Crystal & Symmetry & Case & Method & Computed electronic band gap [eV] & experimental value \\
\hline
HfTiGe & P-62m & - & r²SCAN+SOC & 0.0 & - \\
GeS & P3m1 & sheet, 3 layers & HSEsol & 0.9 & GeS (Pnma): band gap = 1.6 eV (nanostructure, 60 layers, absorption edge) \\
Al$_{2}$Ir$_{2}$NiZnZr$_{3}$ & Amm2 & - & DFT (r2SCAN) & 0.0 & - \\
In$_{2}$Rh$_{2}$Sn & - & (10$\bar{1}$0) thin film, about 8 Å thick (on the ordered crystal's own axes), with Ga for the outermost In & DFT (r2SCAN) & 0.0 & - \\
ZrPt6Zn5 & Cmmm & (010) surface, 6.0 Å film & hybrid DFT (HSE06) & 0.0 & - \\
S$_{6}$TaZr$_{2}$ & C2/m & two-dimensional crystal, 2 layers & DFT (r2SCAN) & 0.0 & - \\
V4Mo4Cr & I4/mmm & (110) surface, 19.2 Å film & hybrid DFT (HSE06) & 0.0 & - \\
C$_{3}$Si$_{5}$ & P3m1 & - & hybrid DFT (HSE06) & 0.0 & - \\
LiPSr & P$\bar{6}$m2 & (11$\bar{2}$0) slab, 6.4 Å film & r²SCAN+D4+SOC & 0.5 & - \\
Co$_{2}$GeSnZn$_{2}$ & Amm2 & - & DFT (r2SCAN) & 0.0 & - \\
AuI$_{5}$K$_{2}$ & C2/m & - & PBE0 & 1.7 & - \\
Pt$_{2}$Se$_{8}$SnTi & Cm & two-dimensional crystal, 3 layers & HSE06+D3 & 1.1 & - \\